Calculated properties

crystal & space group & system & theory & remark & result & measured \\
\hline
bronze-phase TiO$_2$ & - & -1% [010] uniaxial strain & GFN1-xTB (tight binding) & doubtful & m$_h$* (harmonic average over directions) 2.847 mₑ & unstrained TiO2 (anatase, I41/amd): hole mass = 0.8 m_e \\
hexagonal close-packed Ni & - & - & DFT-PBE & doubtful & Fermi velocity averaged over the Fermi surface 1.906 10⁵ m/s & - \\
MgCdSn$_2$O$_6$ & Cm, no. 8 & - & DFT-PBE & - & length of lattice vector a 11.82 Å; b 3.271 Å; lattice parameter c 7.412 Å; mass per unit volume 5.713 g cm⁻³; mean NN distance 2.054 Å; cell angle beta (conventional cell) 107.5 deg & - \\
Zn$_7$S$_4$Se$_3$ & R3m, no. 160 & +1.6% biaxial strain parallel to (0001) & mBJ & - & average electron effective mass 0.24 mₑ & - \\
AgNiSi$_2$O$_6$ & C2/c, no. 15 & - & PBE+U & - & maximum atom-resolved spin moment 1.820 μ_B & - \\
rhombohedral BaTiO3 & R3m & - & GW (G0W0 from LDA) & - & calculated VBM–CBM gap 4.34 eV & BaTiO3 (perovskite, P4mm): band gap = 3.3 eV (approximate) \\
ordered Sn$_{0.5}$Si$_{0.5}$O$_2$ & Pnc2, no. 30 & - & DFT-PBE & - & volume 10.1 Å³ per atom & - \\
Janus SnSSe & P3m1, no. 156 & - & DFT (r2SCAN) & doubtful: it includes the strain energy of another functional's geometry & formation energy -0.45 eV/atom & - \\
CdMg$_2$ZnO$_4$ & Amm2, no. 38 & -2.4% biaxial strain parallel to (001) & DFT-PBEsol & - & length of lattice vector a 3.251 Å; b 7.698 Å; lattice parameter c 8.406 Å; mass per unit volume 4.585 g cm⁻³; mean NN distance 1.969 Å; shortest bond length from Zn to its first coordination sphere 1.984 Å & - \\
ordered In$_{0.6}$Al$_{0.4}$Sb & C2, no. 5 & - & DFT (r2SCAN) & - & mass per unit volume 5.108 g cm⁻³; mean NN distance 2.724 Å; length of lattice vector a 14.29 Å; b 6.402 Å; lattice parameter c 10.11 Å; cell angle beta (conventional cell) 134.9 deg & - \\
TiCrSe$_2$ & P-3m1, no. 164 & - & DFT-PBEsol & - & N(E) within ~0.2 eV of E$_F$ 0.638 states/eV per atom; Fermi velocity averaged over the Fermi surface 2.744 10⁵ m/s; near-E$_F$ spin polarization -4.16 %; maximum atom-resolved spin moment 3.521 μ_B & - \\
AgGaSeTe & Cm, no. 8 & - & DFT (LDA) & - & N(E) within ~0.2 eV of E$_F$ 0.403 states/eV per atom; Fermi velocity averaged over the Fermi surface 6.911 10⁵ m/s & - \\
PdSe & P4$_2$/m, no. 84 & -2.4% [110] uniaxial strain & CHGNet 0.3.0 (machine-learned potential) & - & volume 20.6 Å³ per atom & unstrained PdSe (P42/mbc): volume = 19.50 Å³/atom (153 K, diffraction) \\
HgCdZn2O4 & P3m1 & - & DFT-PBE & - & volume 14.9 Å³ per atom & - \\
In$_2$Ga$_2$SeTe$_3$ & Fmm2, no. 42 & +1.2% biaxial strain parallel to (001) & PET-OMAD-S (machine-learned potential) & without LO-TO splitting & ω$_{max}$(Γ) 232 1/cm & - \\
rock salt LaSb & Fm-3m, no. 225 & - & DFT-PBE & - & Fermi velocity averaged over the Fermi surface 6.031 10⁵ m/s & - \\